Computed values

Crystal & Space group & measured & Functional & Modulus of rigidity (G) [GPa] & E-modulus [GPa] \\
\hline
L12 LuGa$_{3}$ & - & - & r2SCAN & 40 & 103 \\
Ti$_{3}$AsN$_{2}$ & P6$_{3}$/mmc, #194 & - & r2SCAN & 121 & 305 \\
Lu$_{3}$GaO$_{6}$ & R-3, #148 & - & r2SCAN & 73 & 191 \\
SbAs$_{2}$S$_{4}$ & P1, #1 & - & r2SCAN+rVV10 & 8 & 20 \\
InAsS4 & I-4 & - & r2SCAN+rVV10 & 12 & 31 \\
Ni$_{4}$Pt$_{7}$ & P-1, #2 & - & r2SCAN & 85 & 227 \\
BiSbTe$_{3}$ & P2$_{1}$/m, #11 & - & r2SCAN+rVV10 & 19 & 46 \\
ScHf2NbCo8 & R3m & - & PBEsol & 108 & 277 \\
TmFeH$_{4}$ & Cmcm, #63 & - & r2SCAN & 66 & 167 \\
NiRu3Ga4 & Pmmm & - & r2SCAN+rVV10 & 104 & 269 \\
cubic HfO$_{2}$ & - & HfO2 (P21/c): shear modulus = 109.2 GPa (powder, sonic resonance at room temperature); HfO2 (monoclinic, P21/c): Young's modulus = 240 GPa (298 K) & r2SCAN+rVV10 & 125 & 325 \\
BaPdAs & P2$_{1}$3, #198 & - & r2SCAN & 20 & 54 \\
Sc$_{2}$SbO & Pmmn, #59 & - & r2SCAN & 33 & 90 \\
Ba2SrSb2 & P21/c & - & r2SCAN+rVV10 & 8 & 22 \\
AgZn$_{3}$V$_{4}$O$_{12}$ & R-3, #148 & - & r2SCAN+U & 105 & 270 \\
Sr$_{3}$MgSi$_{2}$O$_{8}$ & C2/c, #15 & - & r2SCAN & 65 & 163 \\
Sc$_{4}$ZrO & R-3m, #166 & - & r2SCAN & 49 & 122 \\
Al$_{2}$CS & R-3m, #166 & - & r2SCAN & 27 & 67 \\
Mn$_{6}$Co$_{5}$Ge & Cmmm, #65 & - & r2SCAN & 100 & 229 \\
Zr5In3C & P63/mcm & - & r2SCAN & 63 & 158 \\
cubic spinel ZnGa$_{2}$O$_{4}$ & - & Young's modulus = 227 GPa (polycrystal) & PBEsol & 82 & 215 \\
Ga2Si2O7 & C2/c & - & r2SCAN+rVV10 & 72 & 183 \\
Er$_{2}$GaSe & Cmcm, #63 & - & r2SCAN+rVV10 & 55 & 136 \\
BaLa2Ru & R-3m & - & r2SCAN & 8 & 22 \\